[PET-MAD-S 1.6 (machine-learned potential)] Bi2 O2 S1 (No. 139), in the unit cell of Bi₂O₂Se: lowest optical phonon at the zone centre (negative if imaginary) = -75.55 cm⁻¹
[Stillinger-Weber (force field)] Hg2SeS (P-4m2): lowest optical phonon at the zone centre (negative if imaginary) = 69.80 cm⁻¹
[SevenNet-l3i5 (machine-learned potential)] Cs4 F5 Tl1 (No. 12): energy of formation = -2.49 eV per atom
[PBE+D3(BJ)] Pt3 S6 Se2 Ta1 (No. 10), +2% equibiaxial strain in (100), other strain components zero: energy relative to the unstrained cell = 8.093 meV/atom, mean in-plane stress, positive in tension = 3.526 GPa
[SevenNet-0+D3(BJ) (machine-learned potential)] Cd2ZnTe3 (I-4m2), at 4 GPa: volume = 30.0 Å³ per atom
[DFT-r2SCAN] Nb2TaRe (P2/m) (remark: doubtful: it includes the strain energy of another functional's geometry): energy of formation = -0.19 eV per atom
[SevenNet-0 (machine-learned potential)] N1 Nb1 (No. 186): elastic Debye temperature = 349.4 K [lab value: N1 Nb1 (hexagonal epsilon-N1 Nb1, P63/mmc): Debye temperature 738 K (ceramic, 300 K, from elastic constants, ultrasonic interferometry)]
[DFT-PBEsol] ordered W₀.₅Mo₀.₅PI (No. 187): density of states within about 0.2 eV of the Fermi level = 0.615 states/eV per atom
[DFT-PBEsol] Ni2 Pd1 Ru1 Si4 (No. 6), +0.75% uniaxial strain parallel to [010]: density of states within about 0.2 eV of the Fermi level = 0.259 states/eV per atom, energy relative to the unstrained cell = 0.356 meV/atom, uniaxial stress, positive in tension = 0.911 GPa
[GW (G₀W₀@PBE)] zinc-blende ZnSe (F-43m): theoretical band gap = 2.38 eV [lab value: band gap 2.7 eV (p-type)]
[DFT-PBEsol] O3 Si1 Zn1 (No. 72), +1.5% uniaxial strain parallel to [100]: volume = 14.0 Å³ per atom [lab value: unstrained O3 Si1 Zn1 (C2/c): volume 11.05 Å³/atom (diffraction)]
[HSE06@PBE] ReO3-type WO₃, +1% equibiaxial strain in (001): theoretical band gap = 2.15 eV [lab value: WO3 (P21/c): band gap 2.7 eV (n-type)]
[DFT-PBE] As1 Bi4 Br1 O4 (No. 12), -1% equibiaxial strain in (001): longest distance from Bi to its first shell of neighbours = 2.430 Å, strain normal to the (001) plane = 0.688 %
[GFN1-xTB (tight binding)] Co2 Ni3 Si10 (No. 139): lowest optical phonon at the zone centre (negative if imaginary) = -64.79 cm⁻¹
[PET-OMAD-S (machine-learned potential)] ordered Si₀.₃₇₅Ge₀.₆₂₅ (No. 215): bulk modulus = 72 GPa
[DFT-PBEsol] K1 La1 O6 Ti2 (No. 123), initial symmetry: Cm (No. 8): lowest optical phonon at the zone centre (negative if imaginary) = 40.60 cm⁻¹, mean electronic relative permittivity = 6.465, long-wavelength refractive index (mean over directions) = 2.543, birefringence (extraordinary less ordinary index) = 0.006
[DFT-PBE] Ga2AlAsSb2 (Imm2), +3% shear strain between [001] and [100]: mean distance to the nearest neighbour = 2.591 Å, shortest distance from As to its first shell of neighbours = 2.521 Å, longest distance from As to its first shell of neighbours = 2.557 Å
[DFT-PBEsol] ScTaC2 (R-3m), +0.8% biaxial strain in the (0001) plane: volume = 11.6 Å³ per atom
[DFT-PBE] ordered Ta₀.₈Nb₀.₂C (No. 166), -1.5% equibiaxial strain in (0001): strain normal to the (0001) plane = 1.119 %
[PBE+D3(BJ)] TaWS2Se2 (P3m1), +1% biaxial strain in the (0001) plane: volume = 19.6 Å³ per atom
[DFT-PBE] monoclinic HfO₂ (No. 14) (remark: doubtful: it includes the strain energy of another functional's geometry): energy relative to the fluorite structure = -82.28 meV/atom
[HSE06@PBE] wurtzite H₄NF, +1% equibiaxial strain in (0001): theoretical band gap = 8.13 eV
[PET-OMat-S (machine-learned potential)] La2 O6 Pt1 Ti1 (No. 123), pressure: 6 GPa: volume = 12.7 Å³ per atom
[DFT-r2SCAN] Pb4Nb2O9 (P-3m1), at 2 GPa: change in volume = -2.154 %